r²SCAN predicts that IrCoNi2Al4 (space group Fmmm, no. 69) has a crystal density of 8.144 g/cm3, an average nearest-neighbor distance of 2.476 Å, a lattice parameter a of 5.760 Å, a lattice parameter b of 8.227 Å and a lattice parameter c of 16.40 Å.

HLE17 gives Sr2Bi2S7 (space group Imma, no. 74) (at 8 GPa) (remark: doubtful) a DOS within ~0.4 eV of EF of 0.267 states/eV per atom.

r2SCAN+SOC gives NbVIr10 (space group C2/m, no. 12) (on the lattice of ZrNbIr10) a DOS within ~0.4 eV of EF of 0.718 states/eV per atom.

HSE06 predicts that Zr2TiCu3 (space group P4/mmm, no. 123) has a DOS within ~0.2 eV of EF of 0.412 states/eV per atom, an electron spin polarization in an energy window around EF of -9.34 % and a largest on-site spin moment of 1.013 μB.

In experiments on RuS2 (Pa-3), the volume is 14.72 Å³/atom (diffraction). PET-OMAD-S+D3(BJ) (machine-learned potential) gives RuS2 (space group Pnnm) an atomic volume of 14.6 A^3/atom.

TM gives TiNbW2Al12 (space group Pmmm, no. 47) a DOS within ~0.4 eV of EF of 0.347 states/eV per atom.

In the lab, PdS (P42/m) shows a volume of 17.07 Å³/atom (diffraction). BEEF-vdW gives tetragonal palladium monosulfide an atomic volume of 18.1 A^3/atom.

HSE06 gives HgPbF6 (space group R-3, no. 148) (on the lattice of HgRhF6) a calculated bandgap energy of 3.29 eV.

PET-OMAD-S (machine-learned potential) gives Sn4GeTe5 (space group I4) (+2% biaxial strain in the (001) plane) an atomic volume of 31.2 A^3/atom.

Experiment gives NbTe2 (C2/m) a band gap of 0 eV (a metal, no gap). HSE06 gives monoclinic niobium(IV) telluride a calculated bandgap energy of 0.00 eV.

PBEsol gives MgHg3S2Se2 (space group R3m) (+1% biaxial strain in the (0001) plane) an atomic volume of 26.7 A^3/atom.

RPA@r2SCAN gives hR24-tungsten triboride (space group R-3m, no. 166) an E_form of -0.28 eV per atom.

PBEsol gives Zr6N (space group P-31m, no. 162) (+0.5% uniaxial strain along [11-20]) an atomic volume of 20.0 A^3/atom.

HSE06 predicts that Mg2CdY3Cu3 (space group Amm2, no. 38) (-2.25% biaxial strain in the (001) plane) has an atomic volume of 21.0 A^3/atom.

PBEsol predicts that SnSi7C2Ge6 (space group R3m) (+1.6% biaxial strain in the (0001) plane) has an E_strain of 5.740 meV per atom and an avg. in-plane stress (+ = tension) of 3.004 GPa.

PBEsol gives Sc2NbB6 (space group P6/mmm, no. 191) an E_form of -0.97 eV per atom.

rev-vdW-DF2 predicts that ZrAl5C4 (space group P3m1, no. 156) has a DOS within ~0.2 eV of EF of 0.310 states/eV per atom.

r²SCAN gives caesium lead bromide (space group R-3c, no. 167) an E_form of -1.61 eV per atom.

r²SCAN predicts that Pd2Ge2TeSe (space group P21, no. 4) has an atomic volume of 20.0 A^3/atom.

MEAM (force field) predicts that TiNiAl6 (space group C2) (-1.6% uniaxial strain along [100]) has an E_strain of 1.234 meV per atom and a σ (uniaxial, tension positive) of -1.634 GPa.

evGW0@r2SCAN predicts that Cd3Y2O6 (space group R3m, no. 160) (on the lattice of Mg3Y2O6) has a calculated bandgap energy of 2.06 eV.

AM05 gives vacancy-ordered double perovskite potassium chlorostannate (space group Fm-3m, no. 225) a Poisson's ratio (Voigt–Reuss–Hill average) of 0.272, a longitudinal wave velocity of the polycrystalline aggregate of 2.661 km s⁻¹, a polycrystalline shear wave velocity of 1.490 km s⁻¹ and a ΘD (elastic) of 159.5 K.

r2SCAN+D3(BJ) predicts that In3Se2S (space group P3m1, no. 156) has a compression modulus of 28 GPa.

WC predicts that Be3CdS4 (space group P-43m) (on the lattice of Be3ZnS4) has a calculated minimum direct energy gap of 2.985 eV.

AM05 gives Ti2Co3Cu (space group R-3m, no. 166) a DOS within ~0.2 eV of EF of 1.613 states/eV per atom, an electron spin polarization in an energy window around EF of -42.13 % and a largest on-site spin moment of 0.866 μB.

TM predicts that Pd2PTe3 (space group P-3m1, no. 164) has an E_form of -0.19 eV per atom.

SevenNet-l3i5 (machine-learned potential) gives SrBa2PbTe4 (space group P2/m, no. 10) an atomic volume of 40.4 A^3/atom.

LDA gives Ti2WFe3 (space group P4/mmm, no. 123) a DOS within ~0.2 eV of EF of 0.817 states/eV per atom, an electron spin polarization in an energy window around EF of 59.09 % and a largest on-site spin moment of 0.930 μB.

PET-OMat-S (machine-learned potential) gives Ir3CuAl4 (space group Pmmm, no. 47) an atomic volume of 13.6 A^3/atom.

N12 predicts that Ti3Co3Al2 (space group R32) (on the lattice of Mo3Co3Al2) has a DOS within ~0.2 eV of EF of 1.001 states/eV per atom.

MS1 predicts that KZn4As3 (space group P4/mmm) has an E_form of -0.28 eV per atom.

PBEsol+DMFT predicts that TaNbVWTe8 (space group Cm, no. 8) (+1.5% biaxial strain in the (100) plane) has a largest local d moment surviving at long times in the paramagnet of 1.130 μB, a maximum short-time (τ = 0) d-shell moment of 2.156 μB and a quasiparticle mass renormalization of 1.585.